{"compound": "Al3NP2", "space_group": "P-4m2, #115", "method": "r2SCAN meta-GGA", "calculated band gap [eV]": 0.77}
{"compound": "hexagonal Ge2Bi2Te5", "space_group": "P-3m1", "method": "evGW0@PBEsol", "calculated band gap [eV]": 0.91}
{"compound": "ScLa2", "space_group": "I4/mmm, #139", "method": "DFT (PBEsol)", "calculated band gap [eV]": 0.00}
{"compound": "3R-TaSe2", "system": "+4.5% shear strain between [1-100] and [11-20]", "method": "LDA (VWN)", "calculated band gap [eV]": 0.00, "measured": "unstrained TaSe2 (R3m): band gap = 0 eV (a metal, no gap)"}
{"compound": "SnSi2Ge3N8", "space_group": "Pm, #6", "method": "HSEsol+SOC", "calculated band gap [eV]": 3.89}
{"compound": "NbTaAl", "space_group": "Imma, #74", "system": "on the lattice of NbWAl", "method": "HSEsol", "calculated band gap [eV]": 0.00}
{"compound": "B2Al4P5As", "space_group": "P3m1, #156", "system": "-0.75% biaxial strain in the (0001) plane", "method": "r2SCANh", "calculated band gap [eV]": 1.28}
{"compound": "Ba4SSe3", "space_group": "P4/mmm, #123", "system": "on the lattice of Sr4SSe3", "method": "HSE06 hybrid DFT", "calculated band gap [eV]": 2.43}
{"compound": "Ga2InN2Sb", "space_group": "Cm, #8", "method": "HSE12s", "remark": "doubtful: it relaxed to a cell whose proportions differ from the given one's by over 8%", "calculated band gap [eV]": 0.00}
{"compound": "SrAgSi", "space_group": "P63/mmc, #194", "method": "SCAN", "calculated band gap [eV]": 0.00}
{"compound": "Ba2ScBiO6", "space_group": "R-3, #148", "method": "SCAN0", "remark": "doubtful", "calculated band gap [eV]": 4.85}
{"compound": "Mo2N", "space_group": "I41/amd", "method": "HSE06 hybrid DFT", "calculated band gap [eV]": 0.00, "measured": "Mo2N (phase not stated): band gap = 0 eV (a metal, no gap)"}